First-principles data

According to HSE, Zn3BeSe4 [P-43m] has a theoretical min. direct gap of 3.04 eV.

According to HSE, Ca5Si2N6 [C2/m] has a theoretical min. direct gap of 3.76 eV.

According to HSE, zinc-blende InAs has a theoretical min. direct gap of 0.35 eV and a theoretical E_g (with SOC) of 0.22 eV. Experimentally, it has a band gap of 0.35 eV (zincblende, 300 K) and a band gap of 0.36 eV (zinc blende).

At the HSE level, LaP7 [P21/c] shows a theoretical min. direct gap of 1.56 eV and a mass per unit volume of 3.64 g/cm^3. As measured, it has a density of 3.67 g/cm³ (single crystal, X-ray diffraction).

At the HSE level, LuAlO3 [P63cm] shows a theoretical min. direct gap of 5.63 eV and a theoretical E_g (with SOC) of 5.61 eV.

At the HSE level, Ba2NbVO6 [I4/mmm] shows a theoretical min. direct gap of 1.80 eV, a mass per unit volume of 6.50 g/cm^3 and an energy relative to the most stable decomposition products of -14 meV per atom.

According to HSE, SrCa3O4 [Pm-3m] has a theoretical min. direct gap of 5.02 eV, a mass per unit volume of 3.83 g/cm^3 and an energy relative to the most stable decomposition products of 41 meV per atom.

According to HSE, WO(SO4)2 [P21/c] has a theoretical min. direct gap of 5.49 eV.

At the HSE level, ZrRhSb [F-43m] shows a theoretical min. direct gap of 2.48 eV and a theoretical E_g (with SOC) of 1.48 eV.

At the HSE level, ilmenite-type MgGeO3 shows a theoretical min. direct gap of 6.15 eV, a theoretical E_g (with SOC) of 6.00 eV, a mass per unit volume of 4.97 g/cm^3 and an energy relative to the most stable decomposition products of 14 meV per atom. Experimentally, MgGeO3 (R-3) has a density of 4.97 g/cm³ (ilmenite). Experimentally, MgGeO3 (Pbca) has an optical gap of 5.68 eV (polycrystal, 295 K, diffuse reflectance).

At the HSE level, Mg3Al2N4 [C2/c] shows a theoretical min. direct gap of 4.13 eV, a mass per unit volume of 3.14 g/cm^3 and an energy relative to the most stable decomposition products of 96 meV per atom. Experimentally, Mg3Al2N4 (hexagonal) has a density of 3.05 g/cm³.

At the HSE level, Ti2SnO6 [P42/mnm] shows a theoretical min. direct gap of 3.27 eV.

According to HSE, CaMgS2 [R-3m] has a theoretical min. direct gap of 4.75 eV.

According to HSE, Bi2MgSnO6 [R3] has a theoretical min. direct gap of 4.48 eV.

According to r2SCANh, Zn2Ta2O7 [C2/m] has a theoretical min. direct gap of 5.06 eV, a theoretical E_g (with SOC) of 4.86 eV, a mass per unit volume of 6.83 g/cm^3 and an energy relative to the most stable decomposition products of 104 meV per atom.

According to PBE0, Zr7Re(P2O7)8 [P-1] has a theoretical min. direct gap of 5.09 eV, a mass per unit volume of 3.10 g/cm^3 and an energy relative to the most stable decomposition products of 10 meV per atom.

At the HSE level, Rb3Bi2I6Cl3 [P-3m1] shows a theoretical min. direct gap of 2.67 eV and a theoretical E_g (with SOC) of 1.89 eV.

According to HSE, Al2Se3 [Cc] has a theoretical min. direct gap of 2.93 eV, a theoretical E_g (with SOC) of 2.89 eV, a mass per unit volume of 3.80 g/cm^3 and an energy relative to the most stable decomposition products of 16 meV per atom. When it is measured, the band gap is 3.1 eV (α, monoclinic), the band gap is 3.1 eV and the density is 3.91 g/cm³ (monoclinic).

At the HSE level, K2CaPbO4 [P2/c] shows a theoretical min. direct gap of 3.00 eV.

At the r2SCAN+U level, La3VO6 [Cmc21] shows a theoretical min. direct gap of 1.38 eV and a theoretical E_g (with SOC) of 1.39 eV.

At the HSE level, Li2ZnGeO4 [Pc] shows a theoretical min. direct gap of 5.12 eV and a theoretical E_g (with SOC) of 5.12 eV.

At the HSE level, Ba2As2O7 [P-1] shows a theoretical min. direct gap of 5.61 eV.

According to HSE, spinel MnCr2O4 has a theoretical min. direct gap of 4.17 eV. Experimentally, MnCr2O4 (Fd-3m) has a band gap of 2.5 eV (single crystal, 10 K, optical conductivity onset from reflectivity).

According to HSE, BaMgF4 [Cmc21] has a theoretical min. direct gap of 9.33 eV. As measured, it has an optical gap of 9.5 eV (absorption onset from transmission and excitation spectra).